Calculated properties

According to r²SCAN+rVV10, EuBaN<sub>2</sub> (space group No. 12) has a volume of 21 Å³ per atom. At the r²SCAN+rVV10 level, a (152)-oriented surface of Cd<sub>5</sub>Te<sub>4</sub>S (space group No. 44) shows a surface energy of 0.4 J/m². According to optB88-vdW, 1T-TiSe<sub>2</sub> has a volume of 22 Å³ per atom. As measured, TiSe2 (P-3m1) has a volume of 21.60 Å³/atom (diffraction). According to DFT-r2SCAN, a (0001)-oriented surface of Hf<sub>3</sub>CaN<sub>4</sub> (space group No. 194) has a surface energy of 1.6 J/m². At the DFT-r2SCAN level, a (10-12)-oriented surface of kappa-phase Mo<sub>4</sub>Hf<sub>9</sub>B shows a work function of 3.9 eV. At the DFT-r2SCAN level, a (01-15)-oriented surface of HgMgTe<sub>2</sub> (space group No. 160) (remark: may be polar) shows a surface energy of 0.3 J/m². According to DFT-r2SCAN, a (112)-oriented surface of NiTa<sub>4</sub>B (space group No. 125) (treated as non-magnetic) has a surface energy of 3.0 J/m². According to DFT-r2SCAN, Ga<sub>5</sub>InN<sub>6</sub> (space group No. 156) has a shear modulus of 99 GPa and a Young's modulus of 252 GPa.